DFT results

Compound  Space group  Functional  Remark  Volume [Å³ per atom]  measured
Na₂LiBa₃SbBi₂  Amm2  DFT-PBEsol  -  34  -
MgYPd₅AsP  P4mm  mBEEF  -  16  -
WPd3Cu2  P4/mmm  EAM (force field)  doubtful: it relaxed to a cell whose proportions differ from the given one's by over 8%  15  -
HfZr₅RuS  P1  DFT-r2SCAN  -  21  -
Mg₂YPd  Cmcm  DFT-r2SCAN  -  22  -
α-VIr  -  DFT-HSE06  -  13  volume 13.67 Å³/atom (diffraction)
In₃PAs₂  I4̄m2  PET-MAD-S 1.6+D3(BJ) (machine-learned potential)  -  27  -
ordered Rb₀.₅K₀.₅MgBi  P4mm  DFT-PBEsol  -  34  -
Sn₃PbSe₂Te₂  Imm2  DFT-r2SCAN  -  31  -
Ti₅Ni₆Al  Immm  DFT-PBEsol  -  13  -
HfMoN2  Pnma  PET-OMAD-S (machine-learned potential)  -  11  -
Y₆Cu₂ZnAg₃  I4mm  DFT-PBEsol  -  22  -